At the r²SCAN+U level, Na2 Ni1 O2 in I4/mmm shows a volume of 13.9 Å³ per atom. Experimentally, Na2 Ni1 O2 (Cmc21) has a volume of 11.84 Å³/atom (diffraction). According to DFT-r2SCAN, Al1 Ir3 Mn4 in I-4m2 has a volume of 13.8 Å³ per atom.